With r2SCAN+SOC, we obtain for a TiIrZn₂(110) slab in F4̄3m (12.9 Å film) (remark: doubtful: the cells may differ in a second way, such as a distortion that only some of them made, so their differences needn't come from the stated change) a work function of 4.40 eV.

With LDA, we obtain for a Br dopant on a N site in pyrite-type PdN₂ in Pa3̄ (1 in 32) a calculated gap between filled and empty levels of 0.000 eV.

With HSE06, we obtain for the (010) surface of TaNbNi in Fddd (8.4 Å film) a calculated band gap of 0.00 eV.

With TM, we obtain for a neutral Br vacancy in CsO4Br in I41/amd (24-atom cell) (remark: doubtful: the run may have ended in a false, metastable or unconverged electronic or spin state) a net spin moment of the cell of 2.998 μB and a largest spin moment on one atom of 0.604 μB.

With HSE06, we obtain for a Sb dopant on a Se site (next to 1 Cu, 2 Mn and 1 Rh) in CuMnRhSe₄ in Imma (1 in 16) (remark: not the ground state; doubtful: it includes the strain energy of another functional's geometry) a substitution energy of 1.15 eV.

With LDA, we obtain for a P dopant on a Te site (4-fold site) in Zr₄BTe₄ in C2/m (1 in 12) a density of states within about 0.4 eV of the Fermi level of 0.397 states/eV per atom.

With PBEsol, we obtain for a N dopant on an O site (site 1 of 3) in Ba₃WO₆ in P2₁/c (8.33% N) a net spin moment of the cell of 1 μB and a largest spin moment on one atom of 0.569 μB.

With MACE-MPA-0 (machine-learned potential), we obtain for MgZnCdSe₂Te in Cmc2₁ a transverse speed of sound in a polycrystal of 1.961 km/s and an elastic Debye temperature of 212.8 K.

Calculations on substitutional Mg (site 1 of 2) in Ge-III (1 in 48) with PBEsol yield a calculated gap between filled and empty levels of 0.000 eV.

With r2SCAN, we obtain for an Ag₂CdSiSeTe₃(010) slab in Cm (8.8 Å film) an ionization potential of 5.53 eV.

With PET-OMat-S (machine-learned potential), we obtain for Au₅Cu in Amm2 a volume of 17.1 Å³ per atom.

With r2SCAN+D3(BJ)-ATM, we obtain for a neutral missing Ga atom in ordered In₀.₇₅Ga₀.₂₅As in Pmm2 (32-atom cell, from the pure elements) a defect formation energy of 3.86 eV.

Calculations on LaRu2Al2B in P4/mmm with OFR2 yield a volume of 16.6 Å³ per atom. When it is measured, the volume is 16.73 Å³/atom (295 K, diffraction).

Calculations on cubic ScN with r2SCAN yield a calculated band gap of 0.34 eV. Measurements on it find a band gap of 1.2 eV (rock salt, ARPES).

Calculations on ordered Hf₀.₅Zr₀.₅Se₃ in P1̄ with r2SCAN+D3(BJ) yield a volume of 23.8 Å³ per atom.

Calculations on scheelite-type USiO₄ with PBEsol yield a volume of 11.2 Å³ per atom. As measured, USiO4 (I41/amd) has a volume of 12.77 Å³/atom (diffraction).

With BEEF-vdW, we obtain for a RhSn₂(101) slab in I4/mcm (4.2 Å film) a density of states within about 0.2 eV of the Fermi level of 0.648 states/eV per atom.

With PBEsol, we obtain for a TiCrMnAl(110) slab in F4̄3m (4.2 Å film) a net moment of 1.16 μB per atom.

Calculations on Zn substituting for Cu (site 2 of 4) in Y3Cu8Ga in Cm (1 in 24) with r2SCAN yield a density of states within about 0.4 eV of the Fermi level of 0.497 states/eV per atom.

With SG4, we obtain for a BeOsSi(100) slab in I4mm (8.9 Å film) a calculated band gap of 0.00 eV.

With PBEsol, we obtain for HgZnSSe in Pm an energy of formation of -0.44 eV per atom.

With r2SCAN, we obtain for a Cu dopant on a Cd site (site 4 of 4) in Cd₄ZnS₄Te in R3m (1 in 16) a lattice constant a of 4.119 Å, a lattice constant c of 51.77 Å, a mean distance from the doped site to its 4 nearest neighbours of 2.347 Å and a change in volume per atom of -2.276 %.

With r2SCAN, we obtain for a (101̄0)-oriented film of AuGa (about 10 Å thick, with In for the outermost Ga) a density of states within about 0.2 eV of the Fermi level of 0.384 states/eV per atom.

Calculations on a Zr dopant on a Ti site (next to 8 Fe) in Ti₄Fe₃Ni in Pmmm (1 in 16) with HSE06 yield a density of states within about 0.4 eV of the Fermi level of 0.501 states/eV per atom.